ordered Hg0.25Zn0.75S0.75Te0.25 (P3m1) was studied in r2SCAN+rVV10, where its energy of formation equals -0.6 eV per atom.
Sc3CoAl3Ge2 (P-62m) (+0.5% equibiaxial strain in (10-10)) was studied in GGA-PBEsol, where its density of states within about 0.2 eV of the Fermi level equals 0.317 states/eV per atom, its energy relative to the unstrained cell equals 0.624 meV/atom and its mean in-plane stress, positive in tension equals 1.177 GPa.
SrRuNiO6 (P312) was studied in LDA+U, where its density of states within about 0.2 eV of the Fermi level equals 0.521 states/eV per atom, its spin polarisation near the Fermi level equals 61.26 % and its largest spin moment on one atom equals 1.043 μB.
AuInAg (R-3m) was studied in MACE-MPA-0 (machine-learned potential), where its volume equals 23 Å³ per atom.
Within GGA-PBEsol, RuAl4 (P-6m2) is found to have a density of states within about 0.2 eV of the Fermi level of 0.455 states/eV per atom.
Within HSE06+BSE, SrHfV2O8 (C2/m) ([001] axis strained uniaxially by -0.75%) is found to have a binding energy of the lowest direct exciton of 1.364 eV, an energy of the lowest bright exciton of 3.449 eV and a refractive index at 589 nm with excitons of 2.035.
Sc4Au6LiCu (I4mm) was studied in SevenNet-0 (machine-learned potential), where its elastic constant C44 equals 26.09 GPa, its Poisson's ratio (Hill average) equals 0.396, its longitudinal speed of sound in a polycrystal equals 3.541 km/s, its transverse speed of sound in a polycrystal equals 1.472 km/s and its elastic Debye temperature equals 188.3 K.
ZrNb3 (Fm-3m) was studied in GGA-PBEsol, where its volume equals 18 Å³ per atom.
CuAu-type CuInS2 (-1% equibiaxial strain in (001)) was studied in PET-MAD-S 1.6+D3(BJ) (machine-learned potential) (remark: without LO-TO splitting), where its top optical phonon equals 316 cm⁻¹. In the lab, unstrained CuInS2 (I-42d) shows a highest zone-centre phonon of 328 cm⁻¹ (infrared spectroscopy).
ordered Cd2Sn0.5Ge0.5O4 (C2/m) (+1% equibiaxial strain in (010)) was studied in HSE06 hybrid DFT (remark: without LO-TO splitting), where its top optical phonon equals 640 cm⁻¹.
MoPt2-type VNi2 ([001] axis strained uniaxially by +1%) was studied in r2SCAN meta-GGA, where its longest distance from Ni to its first shell of neighbours equals 2.553 Å and its mean transverse strain equals -0.288 %.
Within HSE06 hybrid DFT, La2YFe3Si6 (C2/m) (+3.38% shear strain between [100] and [010]) is found to have a density of states within about 0.4 eV of the Fermi level of 0.541 states/eV per atom, an energy relative to the unstrained cell of 3.584 meV/atom and a shear stress of 1.986 GPa.